antifluorite Mg2Si, (111) plane strained biaxially by +2%, remaining dimensions unchanged; AM05 (remark: doubtful: the gap is so narrow that the bands may be crossed or inverted); calculated smallest direct gap 1.568 eV [measured: unstrained Mg2Si (fluorite, Fm-3m): smallest direct gap = 2.1 eV (Γ15 to Γ1 transition, from optical spectra)]
SnGeSi (space group Imm2); r²SCAN; calculated smallest direct gap 0.292 eV
tetragonal La1 Nb1 O4 (space group P4/nbm); MVS; calculated smallest direct gap 4.523 eV [measured: La1 Nb1 O4 (monoclinic fergusonite, C2/c): band gap = 4.35 eV (powder, UV-vis diffuse reflectance)]
monoclinic Cl1 H1 Pb1 Se1 (space group C2/m), (001) plane strained biaxially by +3%, remaining dimensions unchanged; DD-r²SCANH+SOC; calculated smallest direct gap 2.900 eV
In3AlPAs3 (space group Pmm2), at 1 GPa; r²SCAN; calculated smallest direct gap 0.839 eV
trigonal S6 Sn1 Ti2 (space group P-3m1); M06-SX; calculated smallest direct gap 1.579 eV
trigonal I1 In1 O6 Ra1 (space group P312); PBEsol; calculated smallest direct gap 2.181 eV
rhombohedral F6 Lu1 Rh1 (space group R-3); r²SCAN; calculated smallest direct gap 2.619 eV
Al2GeSe (space group I-42d); DD-RSH-CAM; calculated smallest direct gap 2.051 eV
LaTaO4 (space group I41/amd); vdW-DF-cx; calculated smallest direct gap 4.500 eV
tetragonal As1 Na1 O4 Zn1 (space group I-4), under uniaxial strain of -1% in the [100] direction; r²SCAN; calculated smallest direct gap 3.947 eV
hexagonal As1 K3 (space group P63/mmc); HSE06@PBE; calculated smallest direct gap 0.842 eV
trigonal As1 Ga3 P1 Sb1 (space group P3m1); HISS; calculated smallest direct gap 0.630 eV; hole mass (harmonic mean over directions) 0.200 m_e
tetragonal K1 Li1 Mg1 S2 (space group I-4m2); CAM-B3LYP; calculated smallest direct gap 7.360 eV
monoclinic Cd1 S3 Zn2 (space group Cc), pressure: 4 GPa; DD-r²SCANH; calculated smallest direct gap 3.549 eV
tetragonal Cd1 Li2 Se4 Sn1 (space group I-42m); HISS; calculated smallest direct gap 2.656 eV [measured: Cd1 Li2 Se4 Sn1 (Pna21): band gap = 2.2 eV (powder, diffuse reflectance)]